crystal & space group & system & functional & remark & formation energy [eV atom⁻¹] & experiment \\
\hline
tetragonal CoNi$_{4}$ & #87 & - & LDA & - & 0.0 & - \\
rhombohedral AlSc$_{7}$N$_{8}$ & #166 & - & r2SCAN & - & -2.1 & - \\
hexagonal WHfS$_{4}$ & #187 & - & HSE06+D3(BJ) & doubtful: it includes the strain energy of another functional's geometry & -1.2 & - \\
orthorhombic FeAl (iron monoaluminide) & #62 & - & rev-vdW-DF2 & doubtful: it includes the strain energy of another functional's geometry & -0.3 & FeAl (Pm-3m): formation enthalpy -50 kJ/mol (thermochemical measurement) \\
trigonal AlSe$_{2}$ & #164 & - & HSE06+D3(BJ) & doubtful: it includes the strain energy of another functional's geometry & -0.6 & - \\
rhombohedral Rh$_{3}$Cu$_{2}$ & #166 & - & MACE-MPA-0 (machine-learned potential) & - & 0.0 & - \\
orthorhombic Fe$_{2}$Pd$_{7}$ & #69 & ferromagnetic & PBEsol & - & -0.1 & - \\
tetragonal Fe$_{4}$PtAl$_{5}$ & #123 & - & PBEsol & - & -0.5 & - \\
tetragonal ZrFe$_{2}$Pd$_{9}$ & #123 & - & PET-OMat-S (machine-learned potential) & - & -0.3 & - \\
InAlS2 & C2/m & - & r2SCAN+rVV10 & - & -1.0 & - \\
Y3FeMg5 & P-62m & - & SevenNet-l3i5 (machine-learned potential) & not the ground state; doubtful: it relaxed to a cell whose proportions differ from the given one's by over 8% & 0.0 & - \\
Ta3MoC4 & R-3m & - & vdW-DF-cx & doubtful: it includes the strain energy of another functional's geometry & -0.5 & - \\
orthorhombic CsCa$_{2}$BiO$_{5}$ & #71 & - & LDA & doubtful: it includes the strain energy of another functional's geometry & -2.1 & - \\
tetragonal K$_{2}$TeI$_{6}$ (potassium hexaiodotellurate) & #87 & - & PET-MAD-S 1.6 (machine-learned potential) & - & -1.0 & - \\
monoclinic Bi$_{2}$AsSe$_{2}$ & #12 & - & r2SCAN+D3(BJ) & - & -0.3 & - \\
TlHO & P-1 & - & RPA@r2SCAN & doubtful: it includes the strain energy of another functional's geometry & -0.3 & TlHO (phase not stated): formation enthalpy -238.9 kJ/mol (298 K) \\